{"formula": "monoclinic Au₂In₂Se₃S", "sg": "Pm, #6", "xc": "PBEsol+D3(BJ)", "remark": "doubtful: it relaxed to a cell whose proportions differ from the given one's by over 8%", "volume [Å³ per atom]": 23.6}
{"formula": "monoclinic Ga₂S₅", "sg": "C2/m, #12", "xc": "SevenNet-0+D3(BJ) (machine-learned potential)", "volume [Å³ per atom]": 20.7}
{"formula": "tetragonal CrRh₄CuGa₂", "sg": "P4/mmm, #123", "xc": "r²SCAN+rVV10", "volume [Å³ per atom]": 13.1}
{"formula": "cubic La₂GaGe", "sg": "Fm3̄m, #225", "xc": "DFT-HSE06", "volume [Å³ per atom]": 26.7}
{"formula": "tetragonal Ag₂CuSbTe₄", "sg": "I4̄2m, #121", "case": "uniaxial strain ε = +1% along [100]", "xc": "DFT-PBEsol", "volume [Å³ per atom]": 30.3}
{"formula": "orthorhombic TiGeSi₂O₈", "sg": "Immm, #71", "case": "under biaxial strain of +1.6% in the (001) plane", "xc": "MACE-MPA-0 (machine-learned potential)", "volume [Å³ per atom]": 9.3}
{"formula": "hexagonal CdHgSeTe", "sg": "P6̄m2, #187", "xc": "r²SCAN+rVV10", "volume [Å³ per atom]": 33.6}
{"formula": "Bi4Te4I3Cl", "sg": "Cm", "xc": "r²SCAN+D4", "volume [Å³ per atom]": 38.1}
{"formula": "tetragonal Zr₃NbZn₂", "sg": "P4/mmm, #123", "xc": "MACE-MPA-0 (machine-learned potential)", "volume [Å³ per atom]": 19.5}
{"formula": "rhombohedral ordered Mg₀.₇₅Zn₀.₂₅O", "sg": "R3̄m, #166", "case": "uniaxial strain ε = -0.8% along [11̄00]", "xc": "PET-MAD-S 1.6+D3(BJ) (machine-learned potential)", "volume [Å³ per atom]": 9.2}
{"formula": "L12 Cu₃Al", "sg": "Pm3̄m, #221", "xc": "PET-OMat-S (machine-learned potential)", "volume [Å³ per atom]": 12.4}
{"formula": "monoclinic GeSn₄C", "sg": "Cm, #8", "case": "P = 3 GPa", "xc": "DFT-r2SCAN", "volume [Å³ per atom]": 24.6}
{"formula": "cubic La₂InCu", "sg": "Fm3̄m, #225", "xc": "r²SCAN+SOC", "volume [Å³ per atom]": 28.4}
{"formula": "orthorhombic lanthanum niobate (LaNbO₄)", "sg": "Cmc2₁, #36", "xc": "MACE-MPA-0 (machine-learned potential)", "volume [Å³ per atom]": 14.2, "experiment": "LaNbO4 (C2/c): volume 13.85 Å³/atom (diffraction)"}
{"formula": "orthorhombic Sc₃Zr₂TiCo₆", "sg": "Cmmm, #65", "case": "under biaxial strain of -2.4% in the (001) plane", "xc": "PET-OMat-S (machine-learned potential)", "volume [Å³ per atom]": 15.0}
{"formula": "orthorhombic Rb₂NbSeBr₃Cl₂", "sg": "Fmm2, #42", "xc": "HISS", "volume [Å³ per atom]": 32.3}